First-principles data

CsCeCdSe3 in Cmcm
functional: BLYP
remark: in its own antiferromagnetic order
magnetic moment per atom: 0.00 μ_B/atom

zinc-blende CuF
functional: vdW-DF3-opt2
magnetic moment per atom: 0.00 μ_B/atom

tetragonal KBH4
functional: PBE
volume per atom: 12.6 A^3/atom
experiment: volume 12.01 Å³/atom (diffraction)

siderite (FeCO3) in R-3c
functional: B3LYP
static ε_r: 8.2
experiment: static permittivity 7 (siderite, mineral, radio to microwave frequency)

orthorhombic YFeO3 in Pnma
functional: PBEsol+U
remark: on the crystal relaxed again in that
static ε_r: 26.3

CsGdZnTe3 in Cmcm
functional: r²SCAN+rVV10
enthalpy of formation: -1.30 eV atom⁻¹

LaCuOSe in P4/nmm
functional: r²SCAN0
enthalpy of formation: -2.38 eV atom⁻¹

Ni2MnGa in Fm-3m
functional: vdW-DF-cx
volume per atom: 11.8 A^3/atom

PbVO2(SeO3)F in Pbca
functional: r²SCAN0
length of lattice vector a: 8.116 angstrom
cell length b: 12.953 angstrom
lattice parameter c: 9.820 angstrom
experiment: a = 8.147, b = 13.026, c = 9.812 Å (293 K, diffraction, on the paper's own axes)

alpha-GeSe in Pnma, using the r2SCAN-rVV10 relaxed structure
functional: G0W0@PBE
theoretical band gap: 1.41 eV
experiment: band gap 1.16 eV (orthorhombic)

HgCr2S4 in Fd-3m
functional: SCAN
volume per atom: 19.3 A^3/atom

double perovskite Ca2InNbO6
functional: r²SCAN+D3
enthalpy of formation: -2.95 eV atom⁻¹

chalcopyrite CuGaS2 in I-42d
functional: r²SCAN+rVV10
enthalpy of formation: -0.71 eV atom⁻¹

Mn5Si3-type Zr5Si3 in P63/mcm
functional: PBE+D3
length of lattice vector a: 7.918 angstrom
lattice parameter c: 5.501 angstrom
experiment: a = 7.89, c = 5.56 Å (D8_8)

211 MAX phase Nb2AlC
functional: PBE
remark: without LO-TO splitting
maximum zone-center phonon frequency (no LO-TO splitting): 633 cm-1

MnP-type PtGe
functional: revTPSS
volume per atom: 16.1 A^3/atom
experiment: volume 16.14 Å³/atom (diffraction)

GdAl2 in Fd-3m
functional: BLYP
incompressibility: 66 GPa
experiment: bulk modulus 80 GPa

CuAs2O4 in P4_2/mbc
functional: MS2
shear modulus (isotropic average): 14.6 GPa
polycrystalline elastic modulus E: 37.3 GPa
polycrystalline Poisson's ratio ν: 0.277
single-crystal elastic constant C11: 26.6 GPa
single-crystal elastic constant C12: 19.2 GPa
single-crystal elastic constant C13: 13.9 GPa

chalcopyrite CuInSe2, structure relaxed at the r²SCAN level
functional: HSE06
theoretical band gap: 0.75 eV
experiment: band gap 1.01 eV (chalcopyrite, quoted experimental gap-composition relation)

half-Heusler GdPdBi
functional: LDA
volume per atom: 23.9 A^3/atom

Ba2BiInS5 in Cmc2_1
functional: HSE06, corrected for spin-orbit coupling
enthalpy of formation: -1.36 eV atom⁻¹

rock-salt BaSe in Fm-3m, using the r2SCAN-rVV10 relaxed structure
functional: r²SCAN+rVV10 with independent particles and G0W0's gap, at long wavelengths
refractive index n: 2.10
Δn: 0.000
experiment: refractive index 2.268 (cubic, at 589 nm, 298 K)

antiferroelectric KCN
functional: PET-OMat (a learned potential that was trained on PBE), at its own relaxed structure and not DFT's
enthalpy of formation: -0.28 eV atom⁻¹
experiment: KCN (Fm-3m): formation enthalpy -28.3 kcal/mol (291 K)

K3GdF6 in P21/c
functional: HSE06+D3
theoretical band gap: 8.42 eV

zinc-blende InSb in F-43m
functional: vdW-DF3-opt2
enthalpy of formation: -0.07 eV atom⁻¹
experiment: formation enthalpy -30.5 kJ/mol

YbCd6 in I23
functional: revPBE
enthalpy of formation: -0.18 eV atom⁻¹

Ba3V4O13 in C2/c
functional: HSE06
length of lattice vector a: 15.832 angstrom
cell length b: 8.953 angstrom
lattice parameter c: 10.303 angstrom
unit-cell angle β: 110.15 °
experiment: a = 16.107, b = 8.949, c = 10.171 Å (powder XRD, on the paper's own axes)

C15 LaAl2
functional: rev-vdW-DF2
enthalpy of formation: -0.52 eV atom⁻¹
experiment: formation enthalpy -150.7 kJ/mol, or -0.5206 eV/atom

GdFeO3 in Pnma
functional: rVV10
enthalpy of formation: -2.59 eV atom⁻¹
experiment: formation enthalpy -1370 kJ/mol (compiled experimental thermochemistry)

tetragonal TlSe in I4/mcm, using the r2SCAN-rVV10 relaxed structure
functional: B3LYP
theoretical band gap: 0.88 eV
experiment: band gap 0.74 eV (298 K)

KTP-type RbTiO(PO4)
functional: BLYP
incompressibility: 73 GPa

Na2Ti2As2O in I4/mmm
functional: BEEF-vdW
local spin moment on Ti: 0.38 μB